Within HSE06 hybrid DFT, GeTiO3 in P4mm, #99 (at 8 GPa) is found to have an average volume per atom of 11.5 Å³/atom.

ZnMgSe2 in Pmn21, #31 was studied in SG4, where its average volume per atom equals 24.2 Å³/atom.

Within DFT (PBEsol), scheelite-type strontium molybdate(VI) in I41/a, #88 (at 12 GPa) is found to have an average volume per atom of 12.7 Å³/atom. In the lab, SrMoO4 (I41/a) at ambient pressure shows a volume of 14.59 Å³/atom (diffraction).

Within HSEsol, Bi3AlNi12 in P4/mmm, #123 is found to have an average volume per atom of 12.4 Å³/atom.

GdI3O9 in P21/c, #14 was studied in HSE06 hybrid DFT, where its average volume per atom equals 16.0 Å³/atom. In the lab, it shows a volume of 15.49 Å³/atom (diffraction).

Within PET-OMat-S (machine-learned potential), MnFeHfSn2 in I-4m2 is found to have an average volume per atom of 19.1 Å³/atom.

CeFeSi2 in Cmcm was studied in PET-OMat-S (machine-learned potential), where its average volume per atom equals 16.9 Å³/atom.

Within r²SCAN+rVV10, PtRu5Nb4 in C2/m, #12 is found to have an average volume per atom of 15.4 Å³/atom.

Within vdW-DF2, ZnGeSb in P-3m1, #164 is found to have an average volume per atom of 31.2 Å³/atom.

SrLa2SnO6 in R3 (+2% biaxial strain in the (0001) plane) was studied in HSE06 hybrid DFT, where its average volume per atom equals 16.0 Å³/atom.

Within HSE06 hybrid DFT, CoRb2CsO4 in I-4m2, #119 is found to have an average volume per atom of 21.1 Å³/atom.

Al6CoLa in P4/mmm, #123 was studied in DFT (PBEsol), where its average volume per atom equals 18.2 Å³/atom.

Within DFT (PBEsol), Hg2PoTe in P4/mmm (+1% uniaxial strain along [110]) is found to have an average volume per atom of 28.3 Å³/atom.

Within DFT (PBEsol), SnPb2S3 in Pmmn, #59 (-0.5% biaxial strain in the (001) plane) is found to have an average volume per atom of 24.8 Å³/atom.

ZnHg5Se5Te in Pmm2, #25 was studied in r2SCAN meta-GGA, where its average volume per atom equals 29.4 Å³/atom.

Within SevenNet-0 (machine-learned potential), GaAlV6 in Amm2, #38 is found to have an average volume per atom of 14.0 Å³/atom.

Zr4S4Se3Te in P3m1, #156 was studied in rev-vdW-DF2, where its average volume per atom equals 24.4 Å³/atom.

AuAg3S2 in R32, #155 was studied in DFT (PBEsol), where its average volume per atom equals 22.7 Å³/atom. In the lab, AuAg3S2 (P4132) shows a volume of 19.13 Å³/atom (diffraction).

HgCd3S4 in Amm2, #38 was studied in Stillinger-Weber (force field), where its average volume per atom equals 27.3 Å³/atom.

Within r2SCAN meta-GGA, Be4MgSSe4 in R3m, #160 is found to have an average volume per atom of 18.3 Å³/atom.

CoTi7 in Pm-3, #200 was studied in mBEEF, where its average volume per atom equals 15.8 Å³/atom.

TaZnAgO4 in I-4, #82 was studied in r2SCAN meta-GGA, where its average volume per atom equals 16.6 Å³/atom.

Within PET-OMat-S (machine-learned potential), PtZr3Hf3Sb2 in P-62m, #189 is found to have an average volume per atom of 21.8 Å³/atom.

Ca4HgPb2 in R-3m was studied in r2SCAN meta-GGA, where its average volume per atom equals 32.1 Å³/atom.

Ti2Ca3O7 in I4/mmm, #139 was studied in PET-MAD-S 1.6 (machine-learned potential), where its average volume per atom equals 12.0 Å³/atom.

Within r²SCAN+rVV10, CoGaAl2 in Cmcm is found to have an average volume per atom of 13.7 Å³/atom.

GaIn3Co8Fe4 in Pm-3m, #221 was studied in MACE-MPA-0 (machine-learned potential), where its average volume per atom equals 12.9 Å³/atom.

Mo2P3 in C2/m was studied in HSE06 hybrid DFT, where its average volume per atom equals 15.2 Å³/atom.

SnGe5SeTe5 in Cm, #8 was studied in DFT (PBEsol), where its average volume per atom equals 26.3 Å³/atom.

Within r2SCAN meta-GGA, TiP-type HfAs in P63/mmc (+1% biaxial strain in the (0001) plane) is found to have an average volume per atom of 19.9 Å³/atom.

Within PET-MAD-S 1.6 (machine-learned potential), SnBaAs in P21/m, #11 is found to have an average volume per atom of 32.9 Å³/atom.

Within r2SCAN meta-GGA, LaKAs in Imm2, #44 (at 6 GPa) is found to have an average volume per atom of 27.6 Å³/atom.